Eu2SeTe (R-3m)
functional: SevenNet-l3i5 (machine-learned potential)
bulk modulus B0: 29 GPa

Ni2Cu (I4/mmm)
functional: PBE
density of states within about 0.2 eV of the Fermi energy: 1.351 states/eV per atom
⟨vF⟩: 2.333 10⁵ m/s
degree of spin polarisation around EF: -70.55 %
highest spin magnetic moment among all atomic sites: 0.512 μB

Cr2PtSe2Te4 (P3m1)
functional: PBE
remark: doubtful: it includes the strain energy of another functional's geometry
heat of formation: -0.33 eV per atom

WMo3S8 (Pmm2), -2.4% isotropic strain within the (010) plane
functional: HSE06@PBE
calculated Eg (direct): 1.734 eV

Li4NCl (R-3m), -3% isotropic strain within the (0001) plane
functional: PBE
calculated Eg (direct): 1.975 eV

Ca2HfSnO6 (P4/mmm)
functional: PBE
atomic volume: 13.6 A^3/atom

Cr4S3Se3 (R3), uniaxially strained by +1.6% along [0001], zero transverse strain
functional: LAK
net magnetic moment μ: 0.00 Bohr magnetons per atom

Ni6Ge2P (P-62m), +2% isotropic strain within the (0001) plane
functional: SevenNet-l3i5 (machine-learned potential)
E(ε) − E(0): 1.755 meV/atom
mean in-plane stress (negative in compression): 1.103 GPa

MgCd2Te3 (P3m1)
functional: PET-OMAD-S (machine-learned potential)
atomic volume: 33.9 A^3/atom

In2PAs (Ima2)
functional: PET-OMAD-S (machine-learned potential)
bulk modulus B0: 59 GPa

Sr2MoReO6 (Fm-3m)
functional: PBEsol
heat of formation: -2.31 eV per atom

TiCoCu2Al2 (Amm2)
functional: PBEsol
calculated Eg: 0.00 eV

Ni4TiGeO8 (F-43m)
functional: rigid-ion Morse (force field)
remark: not the ground state
lowest zone-center optical phonon frequency (negative if imaginary): 158.2 cm^-1

WMo2ReS8 (Cm), -3% uniaxial strain along [010]
functional: r2SCAN+D3(BJ)
a-axis length: 25.42 Å
lattice parameter b: 3.069 Å
unit-cell parameter c: 5.540 Å
calculated density: 6.444 g cm⁻³
mean nearest-neighbour distance: 2.383 Å
shortest center-to-vertex distance in the Re coordination polyhedron: 2.370 Å

CsAuSe (Cmcm), +0.75% isotropic strain within the (001) plane
functional: MACE-MPA-0 (machine-learned potential)
remark: without LO-TO splitting
ω_max(Γ): 223 cm^-1

GaAlO3 (Cm), -4.5% isotropic strain within the (001) plane
functional: PBEsol
electron effective mass: 0.33 m_e

CuBr-IV
functional: GW (G0W0@PBEsol)
calculated Eg: 1.76 eV
experimental value: CuBr (cubic, F-43m): band gap = 2.94 eV (300 K, direct)

FePt2Ni (P-6m2)
functional: SevenNet-l3i5 (machine-learned potential)
arithmetic mean of the Voigt and Reuss shear moduli: 62.34 GPa
VRH Young's modulus: 174.8 GPa
c11: 407.3 GPa
c12: 313.0 GPa
c13: 217.1 GPa
c33: 381.6 GPa

Co2Si-type Ni2Ge
functional: CHGNet 0.3.0 (machine-learned potential)
atomic volume: 11.9 A^3/atom

ScN (P-6m2)
functional: PET-OMat-S+D3(BJ) (machine-learned potential)
atomic volume: 11.5 A^3/atom
experimental value: ScN (Fm-3m): volume = 10.94 Å³/atom (diffraction)

PtPdNi2Si4 (Pm), +2% isotropic strain within the (100) plane
functional: revPBE
calculated Eg: 0.00 eV

Sr2TiRuO6 (P4/mmm), external pressure of 1.5 GPa
functional: TPSS
net magnetic moment μ: 0.12 Bohr magnetons per atom

VS (Cmcm)
functional: PBEsol
atomic volume: 12.8 A^3/atom
experimental value: VS (P63/mmc): volume = 14.21 Å³/atom (diffraction)

cubic perovskite BaRuO3 (Pm-3m), +2% uniaxial strain along [111]
functional: PBEsol
remark: doubtful
net magnetic moment μ: 0.24 Bohr magnetons per atom
experimental value: unstrained BaRuO3 (3C cubic perovskite, Pm-3m): saturation moment per atom = 0.16 μB

MgCd3S2Se2 (Amm2), +1.2% biaxial strain in the (010) plane
functional: PBEsol
a-axis length: 4.236 Å
lattice parameter b: 8.253 Å
unit-cell parameter c: 11.93 Å
calculated density: 4.649 g cm⁻³
mean nearest-neighbour distance: 2.532 Å
shortest center-to-vertex distance in the Se coordination polyhedron: 2.586 Å

MgZnO2 (P-4m2), -1% isotropic strain within the (001) plane
functional: LDA
static dielectric constant: 7.0

CoNiCu (P3m1)
functional: PBE
atomic volume: 11.3 A^3/atom

CuAlTi2O6 (R3), -2% uniaxial strain along [1-100]
functional: rigid-ion Morse (force field)
E(ε) − E(0): 3.271 meV/atom
applied uniaxial stress (σ > 0 for tension): -5.663 GPa

ScGaN2 (P3m1), on the lattice of ScInN2
functional: GW (G0W0@PBE)
calculated Eg (direct): 1.800 eV

Pt2NiSi6 (Immm)
functional: SevenNet-l3i5 (machine-learned potential)
remark: without LO-TO splitting
ω_max(Γ): 340 cm^-1

GaBNAs (P-6m2), +2% uniaxial strain along [11-20]
functional: LDA
remark: without LO-TO splitting
ω_max(Γ): 924 cm^-1

W2Re2SeTe7 (P3m1)
functional: rev-vdW-DF2
density of states within about 0.4 eV of the Fermi energy: 0.488 states/eV per atom
degree of spin polarisation around EF: 17.51 %
highest spin magnetic moment among all atomic sites: 0.515 μB